Calculated properties

Crystal & Space group & measured & Theory & Remark & Result \\
\hline
CaAgVO4 & Pnma & - & HSE06 hybrid DFT & - & calculated least direct gap 3.94 eV \\
ullmannite-type IrSbSe & P213 & - & HSE06 hybrid DFT & - & calculated least direct gap 2.06 eV; calculated band gap with spin-orbit coupling 1.82 eV \\
CsSmMnSe₃ & Cmcm, orthorhombic & - & HSE06 hybrid DFT & 4f levels left out & calculated least direct gap 2.93 eV \\
PbMnO(BO3) & Pnma & - & r²SCAN+U & - & calculated least direct gap 1.03 eV \\
K₂AgP & Cmcm, orthorhombic & - & HSE06 hybrid DFT & - & calculated least direct gap 1.95 eV \\
orthorhombic dicalcium silicide & - & band gap 0.9 eV (298 K) & HSE06 hybrid DFT & - & calculated least direct gap 0.71 eV \\
Mg₂NbN₃ & C2/c, monoclinic & - & HSE06 hybrid DFT & - & calculated least direct gap 2.52 eV \\
InAl3Te4 & Cm & - & HSEsol & - & calculated least direct gap 2.06 eV; calculated band gap with spin-orbit coupling 1.42 eV; density 4.41 g/cm³; energy above competing phases 62 meV/atom \\
MgCd₂O₃ & Cmc2₁, orthorhombic & - & HSE06 hybrid DFT & - & calculated least direct gap 2.28 eV \\
Bi₂MgO₆ (magnesium bismuthate) & P4₂/mnm, tetragonal & band gap 1.66 eV (trirutile, powder, UV-Vis diffuse reflectance) & HSE06 hybrid DFT & - & calculated least direct gap 1.21 eV; density 7.91 g/cm³; energy above competing phases 54 meV/atom \\
MgCdPo₂ & R3m, rhombohedral & - & HSE06 hybrid DFT & - & calculated least direct gap 0.88 eV \\
SrLaMnNbO₆ & Pc, monoclinic & - & HSE06 hybrid DFT & - & calculated least direct gap 3.32 eV \\